Calculated properties

cubic Co-Rh-Al compound CoRhAl2 in Fm-3m, No. 225 was studied in r²SCAN, where its max. atomic moment equals 0.93 μB, its μ0M equals 0.00 T, its unsigned degree of spin polarisation at EF equals 0.0 % and its magnetic energy difference ΔE = E_other − EFM (lowest-energy other order) equals -67 meV per magnetic atom.
orthorhombic Ac-Pd-Sn compound AcPdSn in Pnma, No. 62 was studied in r²SCAN, where its magnetization M equals 0.00 μB per atom.
Within HSE06, orthorhombic CsTaB2O6 in Pmn21, No. 31 is found to have a calculated energy band gap of 5.00 eV.
Within r²SCAN, tetragonal Ag2GaTe2I in I-4m2, No. 119 (element: Ag) is found to have a lowest phonon frequency ω_min across Γ (acoustic modes excluded) and the cell-doubling q-points from r2SCAN of 16 1/cm.
Within r²SCAN+rVV10, tetragonal iron gold selenide (FeAuSe2) in I-42d, No. 122 is found to have a CBM effective mass of 1.27 m0.
Within PBEsol, orthorhombic Zr-Pb compound Zr3Pb in Cmcm, No. 63 is found to have an electrical resistivity of a square nanowire 8 nm wide at 300 K of 67.5 μΩ·cm.
Within r²SCAN, V2GeC in P63/mmc is found to have a calculated energy band gap of 0.00 eV. In the lab, V2GeC (P63/mmc) shows a band gap of 0 eV (MAX phase, a metal, no gap).
CuGe2P3 in Imm2 was studied in r²SCAN, where its calculated energy band gap equals 0.00 eV. When CuGe2P3 (phase not stated) is measured, the band gap is 0.9 eV (298 K).
Within r²SCAN, tetragonal Ta-Nb-Pd compound TaNb2Pd2 in I4/mmm, No. 139 is found to have a spin polarization of the current (negative for minority spin) of 0.0 %, a smallest principal plasma frequency of 3.66 eV, a maximum directional plasma frequency ωp,max of 5.69 eV, a ρλ of 9.5 10⁻¹⁶ Ω m², a best-axis ρλ product of 7.7 10⁻¹⁶ Ω m² and a ρλ along the worst axis of 18.6 10⁻¹⁶ Ω m².
Within r²SCAN+D4, Ti(SeO3)2 in P-3 is found to have a mass density of 3.95 g/cm³.
rhombohedral Tl3SbS3 in R3m, No. 160 was studied in r²SCAN+rVV10, where its lowest zone-centre optical mode frequency equals 21 1/cm and its frequency of the highest optical mode at the Γ point (LO–TO splitting included) equals 316 1/cm.
Within HSE06 with spin-orbit coupling, orthorhombic InOCl in Pmmn, No. 59 is found to have a calculated energy band gap of 3.83 eV.
Within r²SCAN, cubic barium magnesium osmium oxide (Ba2MgOsO6) in Fm-3m, No. 225 is found to have an atomic volume of 13.2 Å^3/atom.
2Ha-TaSe2 was studied in r²SCAN, where its magnetization M equals 0.00 μB per atom.
cubic Th-Sc-In compound ThScIn6 in Fm-3m, No. 225 was studied in r²SCAN+rVV10, where its formation energy from the elements equals -0.40 eV atom⁻¹.
Within r²SCAN, triclinic Li2NbSbO6 in P-1, No. 2 is found to have a magnetization M of 0.00 μB per atom.
β-SnS in Cmcm, No. 63 was studied in HSE06, where its calculated Eg^dir equals 1.05 eV. In experiments on SnS (orthorhombic puckered-layer (Pmcn), Pnma), the smallest direct gap is 1.28 eV (300 K, polarized reflection/transmission).
cubic Zr-Hg compound Zr3Hg in Pm-3n, No. 223 (wavelength: 633, thickness: 10) was studied in PBEsol, where its minimum plasma energy over polarizations equals 3.70 eV, its principal plasma energy ratio ħω_p,mid/ħω_p,max equals 1, its reflectance at 633 nm equals 70 %, its Q_LSP (−ε′/ε″) at 633 nm equals 0.68, its lightness index L* equals 84 and its redness (a*) equals 4.
orthorhombic GeBrCl in Pnma, No. 62 was studied in r²SCAN+rVV10, where its atomic volume equals 27.1 Å^3/atom.
rhombohedral thallium dysprosium copper telluride (Tl2DyCuTe3) in R3m, No. 160 was studied in r²SCAN (remark: 4f levels left out), where its calculated energy band gap equals 0.48 eV.
SrS4O13 in C2/c was studied in r²SCAN, where its high-frequency dielectric constant equals 2.26.
CaAuIn2 in Cmcm was studied in r²SCAN+rVV10, where its spectral width of the hyperbolic region equals 0.00 eV, its C* equals 5, its lightness index L* equals 80, its redness (a*) equals 1, its CIELAB b* equals -5 and its minimum plasma energy over polarizations equals 4.14 eV.
Within r²SCAN+rVV10, monoclinic calcium lutetium telluride (CaLu2Te4) in P2/m, No. 10 is found to have a formation energy from the elements of -1.65 eV atom⁻¹.
tetragonal Mo2CH in P4/mmm, No. 123 was studied in r²SCAN, where its atomic volume equals 9.6 Å^3/atom.
Within DD-r²SCANH with spin-orbit coupling, Na3Ca2SbO6 in C2/m is found to have an excess of the smallest direct bandgap over the fundamental bandgap at the DD-r2SCANH level of 0.21 eV.
monoclinic VSbO4 in C2/c, No. 15 was studied in r²SCAN, where its largest principal effective mass of holes equals 6.02 m0, its vertical energy spacing from the valence band edge to the next band below equals 1.12 eV, its minimum energy separation to the next conduction band for states near the CBM equals 0.10 eV and its minimum VB1–VB2 splitting over states near the VBM equals 0.78 eV.
Within r²SCAN, Ba2Au2Al6Si3 in I4mm is found to have a magnetization M of 0.00 μB per atom.
Within r²SCAN+rVV10, Bi2Sn2Te5 in P-3m1 is found to have an atomic volume of 33.5 Å^3/atom.
Within r²SCAN, orthorhombic lithium palladium indium germanide (Li3Pd3InGe5) in Pbam, No. 55 (wavelength: 800, thickness: 10) is found to have a minimum plasma energy over polarizations of 2.22 eV, a principal plasma energy ratio ħω_p,mid/ħω_p,max of 0.94, a reflectance at 800 nm of 66 %, a Q_LSP (−ε′/ε″) at 800 nm of 0.28, a lightness index L* of 83 and a redness (a*) of -1.
Li4Br3Cl in Pm-3m (gap: HSE06, wavelength: 193, thickness: 500) was studied in r²SCAN+rVV10 with independent particles and HSE06's gap, where its polarization-dependent absorption edge shift equals 0.00 eV, its optical absorption coefficient α at 193 nm equals 0.00 per μm, its high-frequency dielectric constant ε∞ in the independent-particle approximation equals 3.26 and its νd equals 41.1.
rhombohedral thallium strontium oxide (Tl2SrO2) in R-3m, No. 166 was studied in r²SCAN, where its high-frequency dielectric constant equals 6.11, its lowest zone-centre optical mode frequency equals 32 1/cm and its frequency of the highest optical mode at the Γ point (LO–TO splitting included) equals 441 1/cm.
Within r²SCAN+rVV10, rhombohedral bismuth copper iodide (BiCuI) in R-3m, No. 166 is found to have an atomic volume of 31.0 Å^3/atom.